Computed values

crystal	symmetry	system	functional	remark	result	measured
Zn$_{2}$ScPd$_{2}$	C2/m	with the lattice vectors of Mg$_{2}$ScPd$_{2}$	HSE	-	computed energy gap 0.00 eV	-
Fe2Ni	Fd-3m	-	r²SCAN	doubtful	lowest ω$_{opt}$(Γ) (< 0 if imaginary) 35.22 cm⁻¹	-
Na3LiSr2O4	Cm	-1% biaxial strain in the (100) plane	GGA-PBEsol	-	volume per atom 14.3 Å³/atom	-
SbSeBr	P3m1	-	PET-OMat-S+D3(BJ) (machine-learned potential)	-	volume per atom 29.6 Å³/atom	-
InMg	P4/mmm	-	r²SCAN	-	lowest ω$_{opt}$(Γ) (< 0 if imaginary) 140.1 cm⁻¹	-
Ca$_{2}$HfSe$_{4}$	I4/mmm	-	GGA-PBEsol	-	density of states within about 0.2 eV of the Fermi energy 0.089 states/eV per atom	-
Ta$_{2}$WC$_{2}$Si	I4mm	-	GGA-PBEsol	-	formation enthalpy -0.19 eV/atom	-
Y$_{4}$AsBi$_{3}$	Cmmm	-	LAK	-	density of states within about 0.4 eV of the Fermi energy 0.144 states/eV per atom	-
MgAg2TiS4	I-42m	-	LDA	-	formation enthalpy -0.90 eV/atom	-
BiVO4	C2	-	GGA-PBEsol	-	volume per atom 14.9 Å³/atom	BiVO4 (Pbcn): volume 13.44 Å³/atom (diffraction)
ZnPt2Ga	I4/mmm	-	WC	-	density of states within about 0.2 eV of the Fermi energy 0.225 states/eV per atom; mean Fermi speed 10.74 10⁵ m/s; direction-averaged Drude plasma frequency 7.219 eV; unscreened plasma energy in the basal plane 5.914 eV; c-axis Drude plasma frequency 9.295 eV; ρ × λ (directional average) 11.15 10⁻¹⁶ Ω m²	-
CsICl2	P63/mmc	on the lattice of RbICl2	HSE	-	computed energy gap 3.55 eV	-
HfMnRu2	P4/mmm	on the lattice of NbMnRu2	r2SCAN-L	-	magnetic moment 0.84 Bohr magnetons per atom	-
Hg$_{4}$CdSe$_{4}$Te	Imm2	-	GGA-PBEsol	-	formation enthalpy -0.25 eV/atom	-
MgTaIr$_{2}$	P4/mmm	-	LDA	-	formation enthalpy -0.54 eV/atom	-
K$_{2}$HgF$_{5}$	P4/mmm	-	HSE	-	density of states within about 0.2 eV of the Fermi energy 0.447 states/eV per atom	-
Ag$_{2}$ZnSnS$_{2}$Te$_{2}$	Fmm2	-	GGA-PBEsol	-	formation enthalpy -0.23 eV/atom	-
Sr$_{2}$IrRuFe$_{2}$Ge$_{4}$	C222	-	r²SCAN	-	magnetic moment 0.50 Bohr magnetons per atom	-
W2TiMoS8	P3m1	-	r2SCAN+rVV10	-	lattice parameter a 3.206 Å; unit-cell parameter c 24.75 Å; crystallographic density D$_{x}$ 5.790 g cm⁻³; mean NN distance 2.410 Å	-
ZnSiAs$_{2}$	R3m	under biaxial strain of +2% in the (11$\bar{2}$0) plane	GGA-PBEsol	-	volume per atom 22.1 Å³/atom	-
CdGeIn$_{4}$O$_{8}$	R3m	-	GGA-PBEsol	doubtful	one-third of the trace of the high-frequency dielectric tensor 7.066; static refractive index n(0) averaged over directions 2.658	-
VMoF$_{6}$	R$\bar{3}$	-	HISS	-	volume per atom 14.2 Å³/atom	-
CuPbAsO$_{4}$	P$\bar{1}$	under biaxial strain of +0.75% in the (001) plane	GGA-PBEsol	doubtful: a label or description may not fit the structure that was computed	total (electronic + ionic) dielectric constant 14.0	-
Mg$_{2}$AgInTe$_{4}$	I$\bar{4}$2m	-	HSE	-	computed energy gap 2.02 eV	-